Computed values

1. cesium tetrachlorocuprate(II) (Pnma): r²SCANh unit cell dimension a 9.832 angstrom, lattice parameter b 7.632 angstrom, c 12.358 angstrom; vs experiment: a = 9.65, b = 7.48, c = 12.26 Å (orthorhombic, single crystal, 0.3 K, Pnma setting, diffraction, on the paper's own axes)
2. L12 ZrRh3 (Pm-3m): vdW-DF2 unit cell dimension a 4.062 angstrom; vs experiment: a = 3.928 Å (Cu3Au-type, zirconium-rich limit of homogeneity range)
3. perite PbBiO2Cl: B3LYP unit cell dimension a 5.731 angstrom, lattice parameter b 13.010 angstrom, c 5.658 angstrom; vs experiment: a = 5.627, b = 12.425, c = 5.575 Å (diffraction, on the paper's own axes)
4. cubic aluminum nitride (F-43m): r²SCAN+D4 unit cell dimension a 4.358 angstrom; vs experiment: a = 4.37 Å (zincblende)
5. Rb2CuVS4 (Fddd): RPBE unit cell dimension a 5.531 angstrom, lattice parameter b 14.178 angstrom, c 25.031 angstrom; vs experiment: a = 5.448, b = 13.31, c = 23.431 Å (X-ray diffraction, on the paper's own axes)
6. tantalum tetrachloride (C2/m): vdW-DF-cx unit cell dimension a 11.930 angstrom, lattice parameter b 6.737 angstrom, c 8.311 angstrom, unit-cell angle β 131.63 deg; vs experiment: a = 11.898, b = 6.775, c = 8.145 Å (diffraction cell quoted from ICSD 402406, on the paper's own axes)
7. Pd(IO3)2 (Pbca): revPBE+D3 unit cell dimension a 5.812 angstrom, lattice parameter b 6.037 angstrom, c 15.217 angstrom; vs experiment: a = 5.839, b = 6.037, c = 15.071 Å (293 K, diffraction, on the paper's own axes)
8. B2 ScRh: r2SCAN unit cell dimension a 3.213 angstrom; vs experiment: a = 3.204 Å (CsCl type)